Calculated properties

NbNi3Al4 in Pm was studied in HSE12+SOC, where its calculated band gap E$_{g}$ equals 0.0 eV.

Within r2SCAN+rVV10, InFeCl$_{6}$ in P$\bar{1}$ (remark: doubtful: the result may have an error that comes from the set-up or the analysis) is found to have a highest spin magnetic moment among all atomic sites of 4.014 μ_B.

Sc$_{6}$CuAuIn$_{4}$ in I4/mmm was studied in HSE06, where its mean atomic volume equals 21 Å³ per atom.

Within Stillinger-Weber (force field), Hg$_{3}$Zn$_{4}$Se$_{7}$ in I$\bar{4}$m2 is found to have a mean atomic volume of 25 Å³ per atom.

Mg$_{2}$Cd$_{2}$Se$_{3}$Te in Pm was studied in optB88-vdW, where its formation energy equals -0.9 eV/atom.

PtAg$_{2}$ in I4/mmm was studied in r2SCAN, where its (ρλ)_ab equals 7.894 10⁻¹⁶ Ω m² and its ρ$_{0λ}$ along c equals 13.33 10⁻¹⁶ Ω m².

Within MEAM (force field), V$_{2}$Ni in Fmmm (+2% biaxial strain in the (010) plane) (remark: doubtful: it relaxed to a cell whose proportions differ from the given one's by over 8%) is found to have a min. optical phonon freq. at Γ (imag. as negative) of 113.1 cm^-1.

Sc$_{3}$Pt$_{2}$ in P$\bar{3}$m1 was studied in PBEsol, where its K$_{0}$ equals 118 GPa.

ordered Cd$_{0.75}$Zn$_{0.25}$Se in R3m was studied in r2SCAN+rVV10, where its formation energy equals -0.7 eV/atom.

Within OFR2, Sn$_{3}$Si$_{6}$C in Imm2 is found to have a N(E) within ~0.2 eV of E$_{F}$ of 0.125 states/eV per atom.

BaSrScSbO$_{6}$ in F$\bar{4}$3m was studied in LDA, where its polycrystalline shear wave velocity equals 4.104 km/s and its Debye temperature from elastic constants equals 575.1 K.

CaZn$_{2}$WAs$_{4}$ in I$\bar{4}$2m was studied in LDA, where its N(E) within ~0.2 eV of E$_{F}$ equals 0.117 states/eV per atom.

Be$_{5}$CdTe$_{6}$ in P31m was studied in G0W0+BSE, where its refractive index at 589 nm including excitonic effects equals 3.026.

Within HSE12s, Ni$_{2}$AuCd in P4/mmm is found to have a calculated band gap E$_{g}$ of 0.0 eV.

eta-AuSn4 in Ccce (-0.8% uniaxial strain along [001]) was studied in HSE06, where its calculated band gap E$_{g}$ equals 0.0 eV.

BeO in P6$_{3}$/m was studied in Tersoff (force field), where its mean atomic volume equals 9 Å³ per atom. Experiment gives BeO (P63mc) a volume of 6.90 Å³/atom (diffraction).